1. La<sub>2</sub>Li<sub>3</sub>AlPb<sub>4</sub> (P-4m2, tetragonal): GGA-PBEsol cell volume per atom 23.8 Å3/atom
2. FeSi2 (Fm-3m): vdW-DF-cx cell volume per atom 13.0 Å3/atom [measured: FeSi2 (P4/mmm): volume 12.88 Å³/atom (diffraction)]
3. ZrSeTe (C2/m, monoclinic): r2SCAN+D3(BJ) a 14.48 Å, cell length b 3.890 Å, c 6.729 Å, ρ 5.793 g cm⁻³, mean NN distance 2.754 Å
4. Co<sub>8</sub>Pd<sub>3</sub> (C2/m, monoclinic): SevenNet-0 (machine-learned potential) bulk modulus B<sub>0</sub> 172 GPa
5. In<sub>3</sub>AlN<sub>2</sub>As<sub>2</sub> (Pm, monoclinic), on the lattice of Ga3AlN2As2: r²SCAN density of states within about 0.2 eV of the Fermi energy 0.134 states/eV per atom
6. Ni2InCuSn4 (P-3m1): GGA-PBEsol density of states within about 0.2 eV of the Fermi energy 0.420 states/eV per atom, modulus of rigidity (Hill average) 40.28 GPa, VRH Young's modulus 105.0 GPa, single-crystal elastic constant C11 139.2 GPa, single-crystal elastic constant C12 70.15 GPa, single-crystal elastic constant C13 56.54 GPa
7. Hf<sub>2</sub>ZrTiO<sub>8</sub> (P-42m, tetragonal), +1% biaxial strain in the (001) plane: MACE-MPA-0 (machine-learned potential) cell volume per atom 11.2 Å3/atom
8. U<sub>2</sub>CoPtSn (Pmc2<sub>1</sub>, orthorhombic): PET-OMat-S (machine-learned potential) (remark: doubtful: it relaxed to a cell whose proportions differ from the given one's by over 8%) cell volume per atom 20.3 Å3/atom
9. CuGe<sub>2</sub> (C2/m, monoclinic): HSE density of states within about 0.2 eV of the Fermi energy 0.301 states/eV per atom
10. MgCdHg<sub>4</sub>S<sub>6</sub> (Cm, monoclinic), -0.8% uniaxial strain along [100]: GGA-PBEsol cell volume per atom 24.8 Å3/atom
11. ScCu4Cd (F-43m): MACE-MPA-0 (machine-learned potential) cell volume per atom 14.8 Å3/atom
12. NaCuMnSe<sub>2</sub> (Cm, monoclinic), +1.6% biaxial strain in the (001) plane: GGA-PBEsol CBM effective mass 0.17 m0
13. V4Pd (Fmmm): GGA-PBEsol θ<sub>D</sub>^el 364.3 K
14. Cd<sub>3</sub>HgTe<sub>4</sub> (Fmm2, orthorhombic), +1.5% uniaxial strain along [110], other dimensions held: HSE mean NN distance 2.851 Å, shortest Cd–neighbor distance in the first coordination shell 2.851 Å, longest center-to-vertex distance in the Cd coordination polyhedron 2.859 Å
15. Li<sub>4</sub>Si<sub>2</sub>S<sub>5</sub>O (Cm, monoclinic): r²SCAN cell volume per atom 17.6 Å3/atom
16. Li<sub>3</sub>AgCl<sub>4</sub> (R3m, rhombohedral): DD-r2SCANH calculated band gap 5.99 eV